DFT results

Compound; Symmetry; Case; observed; Method; Remark; Result
Ge3Hf3N8; R-3m; biaxial ε_∥ = -3%, (11-20) plane; -; GGA-PBEsol; -; static dielectric constant 25.2
ZrMo2SiC4; P3m1; +1% biaxial strain in the (10-10) plane, other dimensions held; -; r²SCAN; -; "mean distance to the nearest neighbour 1.994 Å; shortest distance from Si to its first shell of neighbours 1.872 Å; longest distance from Si to its first shell of neighbours 2.058 Å"
Cs2TlCl3; Immm; -0.75% biaxial strain in the (001) plane; -; PET-OMAD-S+D3(BJ) (machine-learned potential); -; "energy relative to the unstrained cell 0.354 meV/atom; mean in-plane stress, positive in tension -0.210 GPa"
Fe3VZr2; R-3m; under an applied pressure of 16 GPa; -; PBEsol+DMFT; -; "largest lasting moment of a d shell in the paramagnet 0.538 μB; largest instantaneous moment of a d shell 1.872 μB; mass enhancement of the quasiparticles 1.601"
MgAl2O4 spinel; Fd-3m; -; volume 9.42 Å³/atom (diffraction); MACE-MPA-0 (machine-learned potential); -; volume 9.7 Å³ per atom
SrPtGa2Si; I4mm; -; -; PET-OMAD-S (machine-learned potential); -; volume 19.4 Å³ per atom
RbNaMgCl4; I4mm; -; -; HSE; -; mean electron effective mass 0.42 electron masses
CsSbCl6 (cesium hexachloroantimonate); R-3; biaxial ε_∥ = +1.2%, (0001) plane; -; r2SCAN+D3(BJ)-ATM; -; "lowest optical phonon at the zone centre (negative if imaginary) 42.22 cm⁻¹; mean electronic relative permittivity 2.934; long-wavelength refractive index (mean over directions) 1.713; birefringence (extraordinary less ordinary index) 0.028"
Br6Cu2Te; R-3; under uniaxial strain of +2.4% in the [1-100] direction, other dimensions fixed; -; rev-vdW-DF2; -; "energy relative to the unstrained cell 2.003 meV/atom; uniaxial stress, positive in tension 0.866 GPa"
ZnN6; P21/c; +1.5% uniaxial strain along [010]; -; r2SCAN+D3(BJ); -; "energy relative to the unstrained cell 0.187 meV/atom; uniaxial stress, positive in tension 0.360 GPa"
Cs2CaZn2Se3S; Cm; on the lattice of Cs2SrZn2Se3S; -; PET-OMat-S (machine-learned potential); without LO-TO splitting; highest zone-center phonon frequency 232 cm⁻¹
eitelite C2MgNa2O6; -; -; -; GGA-PBEsol; -; "lowest optical phonon at the zone centre (negative if imaginary) 96.10 cm⁻¹; mean lattice thermal conductivity at 300 K 2.904 W/(m K); lattice thermal conductivity across the c axis at 300 K 3.202 W/(m K); lattice thermal conductivity along the c axis at 300 K 2.307 W/(m K); mean lattice thermal conductivity at 300 K with a single isotope of each element 2.910 W/(m K)"
Nb2Pt; I4/mcm; under an applied pressure of 3 GPa; -; GGA-PBEsol; without LO-TO splitting; highest zone-center phonon frequency 274 cm⁻¹
W2MoPd; P4/mmm; -; -; r²SCAN; -; "density of states within about 0.2 eV of the Fermi level 0.874 states/eV per atom; mean Fermi velocity 3.898 10⁵ m/s; Drude plasma energy (mean over directions) 5.536 eV; Drude plasma energy (in the basal plane) 5.329 eV; Drude plasma energy (along c) 5.928 eV; resistivity times mean free path, ρλ (mean over directions) 8.266 10⁻¹⁶ Ω m²"
F8SrY2; C2/m; -; -; r²SCAN; -; mean distance from Y to its 8 nearest neighbours 2.266 Å
Al2HfMgO6; R3; in the unit cell of MgSc2HfO6; -; HSE06+BSE; -; refractive index at 589 nm with excitons 2.018
CaMgSbH; P4/nmm; -; -; TPSSh; -; volume 21.0 Å³ per atom
SnGeSi6; Pm; -; -; GGA-PBEsol; -; "highest zone-centre vibration of the computed cell 496.6 cm⁻¹; energy of mixing from SnSi3 and GeSi3 in the P2/m structure 2.416 meV/atom"
CaMg7; P-6m2; -; -; DFT-LDA; -; volume 23.5 Å³ per atom
FeRh2In; P4/mmm; -4.5% uniaxial strain along [100]; -; r2SCAN+rVV10; -; net magnetic moment 1.14 μB per atom
BaAl2O4 (barium aluminate); Ama2; biaxial ε_∥ = +2%, (001) plane; -; r²SCAN; -; "longest distance from O to its first shell of neighbours 1.763 Å; strain normal to the (001) plane -1.591 %"
CaSiZn; Imma; in the unit cell of CaAlSi; -; HSE; -; calculated band gap 0.00 eV
HfNi2Si3; P-4m2; -; -; HISS; without LO-TO splitting; highest zone-center phonon frequency 390 cm⁻¹
AlVO4 (aluminum vanadate); P2/c; -; -; GGA-PBEsol; -; calculated band gap 1.53 eV
quaternary Heusler MnCoNiSn; F-43m; -1% biaxial strain in the (001) plane; -; AM05; -; volume 13.1 Å³ per atom
CsAcTeSe; R3m; -; -; RS-DDH; -; calculated smallest direct gap 3.521 eV
lonsdaleite-type tin; -; -; Sn (beta-Sn, body-centred tetragonal, I41/amd): highest zone-centre phonon 125.1 cm⁻¹ (300 K, Raman scattering); GGA-PBEsol; without LO-TO splitting; highest zone-center phonon frequency 190 cm⁻¹
Na2MoO2S2; C2/c; -; -; GGA-PBEsol; doubtful: it relaxed to a cell whose proportions differ from the given one's by over 8%; formation energy -1.41 eV per atom
C4Cr3Mo2Nb2V; I4mm; -; -; rVV10; -; density of states within about 0.4 eV of the Fermi level 0.651 states/eV per atom
CaFe2S4; I4/m; -; -; HSE03; -; bulk modulus 17 GPa
Al2Fe3Pb; P-3m1; -; -; GGA-PBEsol; -; "transverse speed of sound in a polycrystal 3.016 km/s; elastic Debye temperature 426.0 K"
CuInNiPd; I-4m2; -; -; HSE; -; calculated band gap 0.00 eV